Computed values

Compound & Space group & System & Functional & Remark & Result & measured \\
\hline
ordered ZnS$_{0.5}$Se$_{0.5}$ & Pmn2$_1$, no. 31 & - & PBEsol & - & theoretical bandgap energy 1.6 eV & - \\
Hf$_6$AlGaN & F-43m, no. 216 & - & PET-OMat-S (machine-learned potential) & - & isotropic shear modulus μ (Hill approximation) 49.20 GPa; VRH Young's modulus 131.3 GPa; C11 171.4 GPa; C12 112.2 GPa; C44 69.15 GPa; VRH Poisson's ratio 0.334 & - \\
MgPdRuGe$_2$ & I-4m2, no. 119 & - & MACE-MPA-0 (machine-learned potential) & without LO-TO splitting & highest optical phonon frequency at Γ 268 cm⁻¹ & - \\
Co$_7$Ni$_2$Cu & P3m1, no. 156 & -1.2% uniaxial strain along [0001] & CHGNet 0.3.0 (machine-learned potential) & - & volume 11 Å^3/atom & - \\
HfZrTiTe$_6$ & Cm, no. 8 & +1% uniaxial strain along [010] & v2-sregTM & - & average DOS within approximately ±0.2 eV of the Fermi level 0.318 states/eV per atom & - \\
TiV2NbO8 & C222 & - & PBEsol & - & average DOS within approximately ±0.4 eV of the Fermi level 0.516 states/eV per atom; spin polarization near the Fermi level 88.50 %; maximum spin magnetic moment on a single atom 1.325 μ_B & - \\
Rb$_4$MoS$_4$ & P-43m, no. 215 & - & r2SCAN & without LO-TO splitting & highest optical phonon frequency at Γ 367 cm⁻¹ & - \\
Zr3Cu4SiGe & P-6 & - & PET-OMAD-S (machine-learned potential) & - & volume 15 Å^3/atom & - \\
Zr$_6$CBi & R-3, no. 148 & on the lattice of Zr6CSb & HSE06 & - & bulk modulus B 122 GPa & - \\
FeNi5 & Cmmm & +1.5% uniaxial strain along [001] & PBEsol+DMFT & - & highest long-lived on-site d-electron moment in the paramagnetic (PM) phase 2.500 μ_B; highest instantaneous on-site magnetic moment of the d electrons 2.733 μ_B & - \\
Ba$_3$Al$_2$Se$_6$ & I4/mmm, no. 139 & - & MACE-MPA-0 (machine-learned potential) & without LO-TO splitting & highest optical phonon frequency at Γ 351 cm⁻¹ & - \\
Sr$_2$CoH$_5$ & I4mm, no. 107 & - & PBEsol & - & directional harmonic mean hole mass ⟨1/m$_h$*⟩⁻¹ 1.194 m₀; isotropic shear modulus μ (Hill approximation) 30.35 GPa; VRH Young's modulus 74.75 GPa; C11 80.95 GPa; C12 35.59 GPa & - \\
Cr2Ru5Rh5 & Pmmm & - & v2-sregTM & - & average DOS within approximately ±0.4 eV of the Fermi level 1.153 states/eV per atom & - \\
Ca2Ta2O7 & Fd-3m & -1% biaxial strain in the (001) plane & r2SCAN & - & electron effective mass 0.70 m₀ & - \\
OsIn3 & P42/mnm & - & r2SCAN+rVV10 & - & enthalpy of formation 0.0 eV atom⁻¹ & - \\
Fe2As2O7 & P21/c & on the lattice of Fe2P2O7 & PBEsol & - & net magnetic moment μ 0.7 μB per atom & - \\
Sr$_2$Bi$_2$O$_2$Se$_3$ & C2/m, no. 12 & -1.5% biaxial strain in the (001) plane & PBEsol & - & volume 24 Å^3/atom & unstrained Sr2Bi2O2Se3 (P21/c): volume = 24.33 Å³/atom (295 K, diffraction) \\
montroydite (mercuric oxide) & Pnma, no. 62 & -2.4% uniaxial strain along [010] & r2SCAN+D3(BJ) & - & directional harmonic mean hole mass ⟨1/m$_h$*⟩⁻¹ 1.240 m₀; median optical excitation energy 5.688 eV; strain energy 1.786 meV per atom; applied uniaxial stress (σ > 0 for tension) -1.268 GPa & - \\
GePBr & P6$_3$mc, no. 186 & at 1 GPa & r2SCAN & - & theoretical bandgap energy 0.3 eV & - \\
SC16 gallium arsenide & - & -4.5% uniaxial strain along [111] & PBEsol & - & volume 20 Å^3/atom & unstrained GaAs (F-43m): volume = 22.59 Å³/atom (diffraction) \\
4H hexagonal silver & - & -3% uniaxial strain along [0001] & r2SCAN & - & volume 17 Å^3/atom & unstrained Ag (P63/mmc): volume = 18.04 Å³/atom (diffraction) \\
CsLi2Br3 & P-4m2 & - & PBEsol & - & C33 24.63 GPa; C44 11.26 GPa; VRH Poisson's ratio 0.303; aggregate compressional wave velocity V$_P$ 2.865 km/s; aggregate shear-wave velocity V$_S$ 1.522 km/s; Debye temperature Θ$_D$ from the average sound velocity 164.9 K & - \\
PbSn2Se3 & Immm & +0.75% biaxial strain in the (001) plane & PBEsol & - & strain energy 0.973 meV per atom; average of the two in-plane principal stresses (tension taken as positive) 0.761 GPa & - \\
ordered PdSe$_{0.875}$S$_{0.125}$ & P1, no. 1 & at 1.5 GPa & r2SCAN & - & a-axis lattice constant 6.695 Å; unit-cell edge length b 6.739 Å; lattice constant c 6.893 Å; ρ 7.669 g/cm³; mean NN distance 2.410 Å; shortest center-to-vertex distance in the Pd coordination polyhedron 2.334 Å & - \\